Computed values

Calculations on anatase titanium(IV) oxide with CHGNet 0.3.0 (machine-learned potential) yield a volume of 11.7 Å³/atom. Experimentally, it has a volume of 11.36 Å³/atom (diffraction).

Calculations on Li$_{2}$SnBr$_{6}$ [R-3, no. 148] (external pressure of 4 GPa) with SevenNet-0+D3(BJ) (machine-learned potential) yield a lowest optical phonon at the zone centre (negative if imaginary) of 80.23 cm⁻¹.

Calculations on InAl$_{2}$As$_{2}$Sb [Cm, no. 8] with DFT (r2SCAN) yield a mean electron effective mass of 0.11 m_e.

With r²SCAN+rVV10, we obtain for Sc$_{4}$HfNbCo$_{6}$ [I4/mmm, no. 139] a density of states within about 0.4 eV of the Fermi level of 0.417 states/eV per atom, a spin polarisation near the Fermi level of 51.68 % and a largest spin moment on one atom of 1.250 μB.

Calculations on BaAuSn [Imm2, no. 44] with rev-vdW-DF2 yield a volume of 30.2 Å³/atom.

Calculations on Cs$_{3}$RbTlBr$_{5}$ [P1, no. 1] with HSE12s yield a volume of 45.7 Å³/atom.

With DFT (r2SCAN), we obtain for ScAl3N4 [Pm] a mean electronic relative permittivity of 4.825 and a long-wavelength refractive index (mean over directions) of 2.197.

With r²SCAN+D3(BJ), we obtain for TiPt$_{2}$S$_{2}$Se$_{4}$ [P3m1, no. 156] ((0001) in-plane biaxial strain of -0.5%) (remark: without LO-TO splitting) a highest zone-center phonon frequency of 337 cm-1.